Calculated properties

Q: What does DFT (PBE) give for Ta$_{2}$MoN$_{3}$ (P-6)?
A: The E$_{form}$ is -0.81 eV atom⁻¹.

Task: estimate the r²SCAN0 result for ordered Ge$_{0.5}$Si$_{2.5}$N$_{4}$ (Pm) (+3% (010) biaxial strain).
Answer: computed band gap 6.18 eV

Task: estimate the DFT (PBE) result for a 2D sheet of MoSeTe (under an in-plane biaxial strain of +2.4%).
Answer: computed band gap 0.97 eV

Q: What does AM05 give for La$_{11}$Ni$_{4}$In$_{9}$ (Cmmm)?
A: The average DOS within approximately ±0.4 eV of the Fermi level is 0.734 states/eV per atom.

Task: estimate the DFT (LDA) result for Sc$_{4}$Co$_{7}$Ge$_{6}$ (Im-3m).
Answer: average DOS within approximately ±0.4 eV of the Fermi level 0.589 states/eV per atom

Q: What does PET-OMat-S (machine-learned potential) give for HfMo (Pm-3m)?
A: The E$_{form}$ is 0.02 eV atom⁻¹.

Task: estimate the rigid-ion Morse (force field) result for ordered Ge$_{0.25}$Si$_{0.75}$O$_{2}$ (C2) ([010] axis strained uniaxially by -0.5%).
Answer: energy difference ΔE with respect to the unstrained lattice 0.045 meV per atom and uniaxial stress (tension positive) -0.201 GPa

Task: estimate the DFT (PBEsol) result for yavapaiite-type BaMoP$_{2}$O$_{8}$ (-1% (001) biaxial strain).
Answer: maximum spin magnetic moment on a single atom 1.667 μ_B, energy difference ΔE with respect to the unstrained lattice 1.434 meV per atom and mean in-plane stress (negative in compression) -1.323 GPa
Experimentally, BaMoP2O8 (C2/m) has an ordered moment of 1.42 μB (for Mo, with a calculated covalent form factor, at 1.5 K, by neutron diffraction, on a powder).

Task: estimate the SevenNet-l3i5 (machine-learned potential) result for NiAu (C2/m) (-1% (100) biaxial strain).
Answer: atomic volume 14.4 Å^3/atom

Task: estimate the DFT (PBE) result for Ag2ZnSiSe4 (I-4).
Answer: m$_{e}$* 0.10 m_0

Q: What does HSE06@PBE give for Sr2H2ClBr (P4mm) (+1.6% uniaxial strain along [100], other dimensions held)?
A: The computed band gap is 5.08 eV.

Task: estimate the DFT (LDA) result for WTi$_{3}$O$_{8}$ (C2/m) (+2% (001) biaxial strain).
Answer: magnetic moment 0.00 μB per atom

Task: estimate the hybrid DFT (HSE06) result for Mg$_{2}$CrMoO$_{8}$ (Amm2) (-2.25% [100] uniaxial strain, lateral dimensions fixed) (remark: doubtful: the run may have ended in a false, metastable or unconverged electronic or spin state).
Answer: computed lowest direct bandgap 3.867 eV

Q: What does PBE+D3(BJ) give for TaWS$_{2}$Se$_{2}$ (P3m1)?
A: The average DOS within approximately ±0.2 eV of the Fermi level is 0.432 states/eV per atom.

Q: What does DFT (PBEsol) give for SnPb8Si (Cm)?
A: The computed band gap is 0.00 eV.

Q: What does DFT (PBEsol) give for Cs4PdNiSb4 (C2/m) (remark: doubtful)?
A: The reciprocal of the direction-averaged inverse hole effective mass is 1.348 m_0.